DFT-PBEsol predicts that a neutral O interstitial (O_i) in potassium silver titanium sulfide (K2Ag2TiS4) (space group C222, No. 21) (relative to the pure elements, supercell of 36 atoms) has an E_form of -0.85 eV.

DFT-r2SCAN gives a neutral As vacancy in CsNa2As (space group Pmmn) (32-atom cell) a net spin magnetisation per cell of 0.998 Bohr magnetons and a highest spin magnetic moment among all atomic sites of 0.046 Bohr magnetons.

r²SCAN+rVV10 gives the (100) surface of Mg2B (space group C2/m) (10.8 Å film) (remark: doubtful: it includes the strain energy of another functional's geometry) a surface energy per unit area of 1.27 J m-2.

DFT-PBEsol predicts that a neutral missing Ti atom (V_Ti) in TiNbMo6 intermetallic (space group P4/mmm, No. 123) (relative to the pure elements, supercell of 32 atoms) has an E_form of 4.20 eV.

PET-OMat-S (machine-learned potential) gives a neutral missing Si atom (V_Si) (next to 2 Co, 2 Ir and 1 Si) in lanthanum iridium cobalt silicide (La2Ir3CoSi4) (space group P-4m2, No. 115) (relative to the pure elements, supercell of 30 atoms) an E_form of 3.01 eV.

DFT-PBEsol predicts that Ta8B3P (space group P422, No. 89) has a theoretical energy gap of 0.00 eV.

optB86b-vdW predicts that a (11-20)-oriented surface of strontium zinc phosphide (SrZn2P2) (space group P-3m1, No. 164) (8.1 Å thick film) has a theoretical minimum direct band gap of 1.094 eV. In experiments on bulk SrZn2P2 (P-3m1), the smallest direct gap is 1.89 eV (powder, diffuse reflectance).

BEEF-vdW predicts that a substitutional Br impurity at the O site (Br_O) (site 2 of 6) in scandium zirconium oxide (Sc3ZrO6) (space group P21/m, No. 11) (sublattice concentration 1/24) has a N(E) within ~0.4 eV of E_F of 0.130 states/eV per atom.